crystal, space group, case, experiment, functional, remark, result
Sr2ScNbO6, C2/m, "F substituting for O (5-fold site), 1 in 24", -, DFT (r2SCAN), -, calculated widest gap near the Fermi level 3.542 eV; calculated gap between filled and empty levels 0.000 eV
mullite-type Bi2Al4O9, -, "P_O defect (site 2 of 4), 1 in 18", -, r2SCAN+D3(BJ), -, calculated widest gap near the Fermi level 1.095 eV; calculated gap between filled and empty levels 0.000 eV
Li2TlAlSe4, "I-4, No. 82", "neutral v_Al defect, 40-atom cell", -, r2SCAN0, doubtful, calculated widest gap near the Fermi level 2.020 eV
Cs2PdH4, "P42/mnm, No. 136", "neutral v_Pd defect, 28-atom cell", -, DD-PBE0, -, calculated widest gap near the Fermi level 4.413 eV; calculated gap between filled and empty levels 4.413 eV
HfSiO4 (hafnium silicate), "I41/amd, No. 141", "K_Hf defect, 1 in 8", undoped HfSiO4 (amorphous): band gap 6.0 eV, DFT (r2SCAN), -, calculated widest gap near the Fermi level 5.483 eV; calculated gap between filled and empty levels 0.000 eV
GdAlO3 (gadolinium aluminate), "Imma, No. 74", -, "GdAlO3 (Pnma): optical gap 7.08 eV (host exciton energy), ordered moment 6.1 μB (for Gd, below 0.83 of the Néel temperature, neutron diffraction)", hybrid DFT (HSE06), -, calculated widest gap near the Fermi level 5.542 eV; calculated gap between filled and empty levels 5.542 eV; largest spin moment on one atom 6.936 μB
InGa2AlP4, "Amm2, No. 38", "neutral P_Ga defect (site 1 of 2), 32-atom cell", -, EV93, -, calculated widest gap near the Fermi level 0.434 eV; calculated gap between filled and empty levels 0.000 eV
Ta2O5, Cmmm, -, Ta2O5 (phase not stated): band gap 3.9 eV, HSE06@PBE, -, calculated widest gap near the Fermi level 3.987 eV; calculated gap between filled and empty levels 3.987 eV